zinc-blende GaN (110), 7.9 Å thick film by PBEsol+D3 -> theoretical band gap 1.61 eV; vs observed: bulk GaN (zincblende, F-43m): band gap = 3.3 eV (0 K, direct)
tetragonal HfZr₂N₄ (hafnium zirconium nitride) (space group I4̄2d) by DFT (r2SCAN) -> bulk modulus 127 GPa
metacinnabar (HgS), (110) surface plane, 8.3 Å thick film by hybrid DFT (HSE06) -> theoretical smallest direct gap 1.561 eV; vs observed: HgS (F-43m): optical gap = 0.54 eV (film, absorption edge from transmission and reflection)
tetragonal ordered LiCl₀.₈Br₀.₂ (space group I4/mmm), neutral Br-on-Cl antisite (BrCl) (site 2 of 2), 50-atom host supercell by PBE0@PBE -> theoretical widest gap near the Fermi level 7.869 eV, theoretical gap between filled and empty levels 7.869 eV